Simulation summary

Task: estimate the r2SCAN meta-GGA result for Lu2O2Te (Pnma).
Answer: calculated band gap 2.38 eV

Task: estimate the B3LYP result for orthorhombic Mg2PtO4 (Imma, #74).
Answer: calculated band gap 3.17 eV

Q: What does HSE06 hybrid DFT give for orthorhombic BaTeI (Immm, #71)?
A: The calculated band gap is 1.60 eV.

Q: What does HSE06 hybrid DFT give for monoclinic TiSi3O8 (P2, #3)?
A: The calculated band gap is 6.09 eV.

Task: estimate the HSEsol result for orthorhombic Mg16Zn16OTe31 (Cmm2, #35).
Answer: calculated band gap 1.85 eV

Task: estimate the r2SCANh result for trigonal BeZrN2 (P3m1, #156).
Answer: calculated band gap 2.98 eV

Q: What does r2SCAN+rVV10 give for orthorhombic ordered Mg0.25Zn0.75O (Pmc2_1, #26)?
A: The calculated band gap is 1.48 eV.
When Mg0.25Zn0.75O (alloy, P63mc) is measured, the band gap is 3.83 eV (film, optical absorption).

Task: estimate the r2SCAN+U result for triclinic Zr10IrVO24 (P1, #1).
Answer: calculated band gap 0.56 eV

Q: What does HSE06 hybrid DFT give for monoclinic Zn7Ga2Ge3O16 (P2, #3)?
A: The calculated band gap is 3.72 eV.

Q: What does HSE06 hybrid DFT give for monoclinic LiB4N4 (C2/m, #12)?
A: The calculated band gap is 3.35 eV.

Task: estimate the HSE06 hybrid DFT result for AlIrTa2O8 (P2).
Answer: calculated band gap 2.90 eV

Task: estimate the HSE06 hybrid DFT result for monoclinic LaYO2(CN2) (P2/m, #10).
Answer: calculated band gap 5.05 eV

Q: What does r2SCAN meta-GGA give for orthorhombic Fe5Co2Al (Pmma, #51)?
A: The calculated band gap is 0.00 eV.

Task: estimate the HSE06 hybrid DFT result for In15GaN16 (P-42m).
Answer: calculated band gap 0.60 eV

Task: estimate the r2SCAN+rVV10 result for monoclinic Rb3Sc8S12 (P2/m, #10) (spin-unpolarized).
Answer: calculated band gap 0.00 eV